Calculated properties

With DFT (PBE), we obtain for a (010) film of CoMnP2 (about 10 Å thick (on the ordered crystal's own axes), with Sb for the outermost P) a magnetization M of 0.44 μ_B/atom.
Calculations on a two-dimensional structure of InSbSe2Te with HSEsol (remark: doubtful) yield an EA of 5.02 eV.
Calculations on TiNbSi4 [#22] with DFT-LDA yield a DOS within ~0.4 eV of E_F of 0.290 states/eV per atom.
With DFT (PBEsol), we obtain for a two-dimensional structure of Mo2TeS3 a harmonic mean of the directional hole effective masses of 0.692 m₀.
Calculations on the neutral N vacancy (site 2 of 5) in Sc2In2GaN5 [#160] (30-atom host supercell, chemical potentials taken from the elemental phases) with SevenNet-l3i5 (machine-learned potential) yield an E_form of 1.81 eV.
Calculations on a neutral Na vacancy in nitratine (NaNO3) [R-3c] (40-atom cell, from the pure elements) with revPBE+D3(BJ) (remark: doubtful: it includes the strain energy of another functional's geometry) yield an E_form of 5.06 eV.
With DFT (PBEsol), we obtain for chalcopyrite silver indium disulfide (110) [#122] (4.1 Å thick) an EA of 4.06 eV.
With PET-OMat-S (machine-learned potential), we obtain for a Se dopant on an As site in Ga3AsSb2 [#119] (1/5 substitution) an energy of substitution of -0.18 eV.
With DFT (PBEsol), we obtain for a (001)-oriented slab of columbium (≈10 Å thick, Nb → Ag substitution at the outermost Nb sites) a vacuum work function of 4.54 eV.
With r2SCAN meta-GGA, we obtain for a W dopant on a Hf site (next to 6 Hf, 2 Y and 4 Zr) in YHf2Zr [#25] (25% W-doped) a unit cell dimension a of 3.138 Å, a b lattice parameter of 5.155 Å, a unit-cell parameter c of 5.839 Å, an average distance from the impurity site to the 12 nearest atoms of 3.188 Å and a lattice volume change on a per-atom basis of -4.196 %.
With r²SCAN+SOC, we obtain for PtNiSi2 (010) [#26] (5.9 Å thick) a DOS within ~0.2 eV of E_F of 0.612 states/eV per atom.
Calculations on the neutral Ti vacancy in Ti3Sn [#221] (in the tin-rich limit, using a cell of 32 atoms) with DFT (PBE) (remark: doubtful: it includes the strain energy of another functional's geometry) yield an E_form of 0.96 eV.
With DFT (PBE), we obtain for a (100) film of Zr2Zn (about 8 Å thick) a unit cell dimension a of 3.288 Å, a b lattice parameter of 11.40 Å, a nearest-neighbor distance averaged over all atoms of 2.922 Å and a geometric thickness (center to center of the outermost atoms) of 6.913 Å.
Calculations on the (100) surface of W2MoSi6 [C2/m] (11.7 Å film) with DFT (PBEsol) yield a nearest-neighbor distance averaged over all atoms of 2.552 Å, a geometric slab thickness excluding atomic radii of 10.26 Å and a shortest nearest-neighbor distance of 2.509 Å.
With DFT (PBEsol), we obtain for the (11-20) surface of Ag2CuAl [P3m1] (8.5 Å film) a γ_surf of 1.26 J m⁻².
In experiments on MgZn3O4 (alloy, P63mc), the band gap is 3.83 eV (film, optical absorption). Calculations on MgZn3O4 [Pm] with PBE0@PBE yield a computed widest DOS gap near the Fermi level E_F of 3.871 eV and a computed HOMO-LUMO gap of 3.871 eV.